{"formula": "Ni2GaAl", "sg": "P4/mmm", "case": "-2% biaxial strain in the (110) plane", "xc": "DFT-LDA", "computed energy gap [eV]": 0.00}
{"formula": "wurtzite GaP", "sg": "P63mc", "case": "+1.5% uniaxial strain along [1-100], other dimensions held", "xc": "GW (G0W0@PBE)", "computed energy gap [eV]": 1.98, "measured": "GaP (P63mc): band gap 2.19 eV (nanostructure, film, 10 K, photoluminescence excitation)"}